Calculated properties

Rh2RuAl4 (R3m), -1% biaxial strain in the (0001) plane by HISS -> calculated Eg 0.00 eV
digallium trisulfide (I4_1md), -1% uniaxial strain along [001] by HSE06 -> calculated Eg 3.77 eV; vs expt.: unstrained Ga2S3 (monoclinic, Cc): band gap 3.05 eV (single crystal, 300 K, thermoreflectance)
xenon (Im-3m) by r²SCAN+D3(BJ) -> calculated Eg 6.93 eV; vs expt.: Xe (solid): band gap 9.3 eV (solid, at zero pressure)
Lu4P3Bi (Pm-3m) by SOGGA11 -> calculated Eg 0.00 eV
Ba2AgNiSb2 (P-6m2) by HSE06 -> calculated Eg 0.00 eV
NiAs-type ZrTe (P63/mmc) by rMS-RPBEl -> calculated Eg 0.00 eV
Bi2Sb2Se3Te3 (R-3m), R-3m order with 0% unlike pairs by r²SCAN+D3(BJ) -> calculated Eg 0.40 eV
iron diboride (Pmmn) by HSE06 -> calculated Eg 0.00 eV